When the orthorhombic Ru2CoAl3 (100) surface (space group Cmmm, orthorhombic) (8.3 Å film) is calculated with r2SCAN, the theoretical band gap is 0.00 eV.
When the orthorhombic Co3Ag (100) surface (space group Pmmn, orthorhombic) (8.2 Å film) is calculated with LDA (VWN), the net magnetic moment is 1.29 μB per atom.
When a neutral niobium vacancy defect (site 1 of 2) in hexagonal TaNb3C4 (space group P-6m2, hexagonal) (32-atom cell, from the pure elements) is calculated with PBE (remark: doubtful: it includes the strain energy of another functional's geometry), the formation energy is 4.47 eV.
We ran PBEsol on Ir and found that its density of states within about 0.4 eV of the Fermi level is 0.942 states/eV per atom, its Drude plasma energy (mean over directions) is 10.69 eV and its resistivity times mean free path, ρλ (mean over directions) is 3.678 10⁻¹⁶ Ω m². Experimentally, Ir (Fm-3m) has a product of resistivity and mean free path of 3.8 10⁻¹⁶ Ω m² (film, 295 K, by Fuchs' model, Fuchs-Sondheimer fit of resistivity against thickness).
When the tetragonal WGe2 (100) surface (space group I4/mmm, tetragonal) (6.6 Å film) is calculated with PBEsol, the work function is 4.86 eV.
We ran HSE06@PBE on the (001) surface of rutile HfO2 (space group P42/mnm) (4.9 Å film) and found that its ionization potential is 6.05 eV.
When the monoclinic GaAl3S6 (010) surface (space group Cm, monoclinic) (3.6 Å film) is calculated with r2SCAN, the electron affinity is 3.77 eV.
We ran PBE on a neutral tellurium antisite on the phosphorus site in a sheet of TiZrPTe2 (35-atom cell) and found that its density of states within about 0.4 eV of the Fermi level is 0.380 states/eV per atom.
When a slab cut parallel to the (11-20) plane of AlSb (about 11 Å thick) is calculated with LDA, the electron affinity is 4.12 eV.
When cubic HfIr3 (space group Pm-3m, cubic) is calculated with r2SCAN, the lattice constant a is 3.942 Å. In the lab, it shows a = 3.926 Å (diffraction).
When Li2PNO6 (space group R32) is calculated with PBE, the elastic constant C44 is -0.79 GPa.
When the (11-20) surface of NbSiC2 (space group P3m1) (8.0 Å film) is calculated with PBEsol, the work function is 4.12 eV.
When the trigonal TiSiC2 (11-20) surface (space group P3m1, trigonal) (4.9 Å film) is calculated with RPBE (remark: doubtful: it includes the strain energy of another functional's geometry), the surface energy is 1.82 J/m².
When ZrSnSe4 (space group P2/m) is calculated with PBE+D3(BJ), the formation energy is -0.79 eV per atom.
We ran PBE on the β-HgS (110) surface (6.2 Å film) and found that its electron affinity is 4.75 eV.
We ran WC on the (100) surface of Si5C (space group Imm2) (3.5 Å film) and found that its electron affinity is 4.24 eV.
We ran r2SCAN+D3(BJ) on Bi substituting for W (site 3 of 4) in W4Se7Te (space group Pm) (25% Bi) and found that its lattice constant a is 6.044 Å, its lattice constant b is 3.351 Å, its lattice constant c is 13.85 Å, its mean distance from the doped site to its 6 nearest neighbours is 2.938 Å and its change in volume per atom is 10.36 %.
We ran RPBE on the (001) surface of Ta2NbSi6 (space group C222) (13.1 Å film) (remark: doubtful: it includes the strain energy of another functional's geometry) and found that its surface energy is 2.29 J/m².
When a sheet of PtS2 (space group P-3m1) (3 layers) is calculated with LDA, the ionization potential is 5.34 eV.
When Ca2SiCO6 (space group R32) is calculated with PBE (remark: doubtful), the hole mass (harmonic mean over directions) is 4.579 m_e.
We ran MACE-MPA-0 (machine-learned potential) on rhombohedral AuAg3 (space group R-3m, rhombohedral) and found that its volume is 18.0 Å³ per atom.
We ran r2SCAN on the monoclinic LiBO2 (010) surface (space group P21/c, monoclinic) (6.6 Å film) and found that its ionization potential is 6.71 eV.
When the trigonal Cu2InAlO4 (11-20) surface (space group P-3m1, trigonal) (6.1 Å film) is calculated with PBEsol+U, the theoretical smallest direct gap is 0.820 eV.
We ran WC on the orthorhombic SrCu2O3 (100) surface (space group Cmmm, orthorhombic) (7.8 Å film) (remark: doubtful: it includes the strain energy of another functional's geometry) and found that its surface energy is 1.01 J/m².